formula  space group  system  theory  volume [Å³ per atom]  experimental value
BiSbIn2O6  Pmn21  -  rev-vdW-DF2  13.8  -
Pd2Ta  No. 71  under biaxial strain of -0.75% in the (100) plane  SevenNet-l3i5 (machine-learned potential)  15.9  unstrained Pd2Ta (Immm): volume = 15.36 Å³/atom (diffraction)
Ti2MoWGe4Si4  C222  -  optPBE-vdW  15.1  -
VTaCSe2  P3m1  +1.5% biaxial strain in the (11-20) plane  DFT (LDA)  15.7  -
MgO3Zn2  No. 119  -  DFT (PBEsol)  11.8  -
Sc4Rh4TeS3  P-43m  -  DFT (r2SCAN)  18.1  -
AlGaP2  P-4m2  4 + 4 superlattice  OFR2  20.2  -
KInCl4  I41/a  -  PET-MAD-S 1.6 (machine-learned potential)  30.2  -
AuPd4In  P3m1  -  PET-OMAD-S (machine-learned potential)  15.9  -
TaMoSe2Te2  P3m1  -  rVV10  24.8  -
ScAgSSe  R3m  -  DFT (r2SCAN)  22.4  -
Al4NAs2P  P3m1  -  DFT (LDA)  18.4  -
Nb4Ni  C2/m  -  MACE-MPA-0 (machine-learned potential)  16.9  -
AuCuIn4  No. 123  under biaxial strain of +1% in the (110) plane  r2SCAN+SOC  22.3  -
Mo2Ni9Ti  No. 69  -  EAM (force field)  12.0  -
CdIn2MgPt2  No. 115  under biaxial strain of -1% in the (001) plane  PET-OMAD-S (machine-learned potential)  21.0  -